{"formula": "OsSb2", "sg": "Pnnm", "xc": "revTPSS", "unit-cell parameter a [Å]": 5.963, "unit-cell parameter b [Å]": 6.695, "length of lattice vector c [Å]": 3.186, "experiment": "a = 5.941, b = 6.687, c = 3.211 Å (diffraction, on the paper's own axes)"}
{"formula": "Fe2O9Se3", "sg": "P63/m, No. 176", "xc": "DFT-LDA", "unit-cell parameter a [Å]": 7.546, "length of lattice vector c [Å]": 6.968, "experiment": "a = 7.872, c = 7.326 Å (293 K, diffraction)"}
{"formula": "hcp Ho", "sg": "P63/mmc", "xc": "PBE0", "unit-cell parameter a [Å]": 3.596, "length of lattice vector c [Å]": 5.792, "experiment": "a = 3.577, c = 5.619 Å (hexagonal)"}
{"formula": "orthorhombic Sb2Se3", "sg": "Pnma, No. 62", "xc": "revTPSS", "unit-cell parameter a [Å]": 12.000, "unit-cell parameter b [Å]": 3.980, "length of lattice vector c [Å]": 11.578, "experiment": "a = 11.741, b = 3.962, c = 11.585 Å (orthorhombic, 40 K, Pnma setting, powder XRD, on the paper's own axes)"}
{"formula": "Cl3Zr", "sg": "P63/mcm, No. 193", "xc": "revPBE+D3", "unit-cell parameter a [Å]": 6.259, "length of lattice vector c [Å]": 6.003, "experiment": "a = 6.38 Å (β-TiCl3 type, X-ray diffraction)"}
{"formula": "zinc-blende InSb", "sg": "F-43m, No. 216", "xc": "revTPSS", "unit-cell parameter a [Å]": 6.541, "experiment": "a = 6.47 Å (single crystal, 300 K)"}
{"formula": "spinel Fe2O4Zn", "sg": "Fd-3m, No. 227", "xc": "HSEsol", "unit-cell parameter a [Å]": 8.366, "experiment": "a = 8.441 Å (diffraction)"}
{"formula": "trigonal Mg3Sb2", "xc": "revTPSS", "unit-cell parameter a [Å]": 4.564, "length of lattice vector c [Å]": 7.216, "experiment": "a = 4.573, c = 7.229 Å (D5_2)"}
{"formula": "hcp Tm", "sg": "P63/mmc, No. 194", "xc": "HSE06+D3", "unit-cell parameter a [Å]": 3.481, "length of lattice vector c [Å]": 5.591, "experiment": "a = 3.54 Å (hexagonal)"}
{"formula": "spinel LiO4Ti2", "xc": "HSE06+D3", "unit-cell parameter a [Å]": 8.321, "experiment": "a = 8.403 Å (normal spinel, powder x-ray diffraction)"}
{"formula": "BiMnO3", "sg": "C2/c, No. 15", "xc": "HSE06 hybrid DFT", "unit-cell parameter a [Å]": 9.593, "unit-cell parameter b [Å]": 5.662, "length of lattice vector c [Å]": 9.899, "β [°]": 111.44, "experiment": "a = 9.552, b = 5.627, c = 9.878 Å (single crystal, 300 K, single-crystal X-ray diffraction, on the paper's own axes)"}
{"formula": "B2 TiCo", "sg": "Pm-3m", "xc": "BEEF-vdW", "unit-cell parameter a [Å]": 2.994, "experiment": "a = 2.986 Å (CsCl type)"}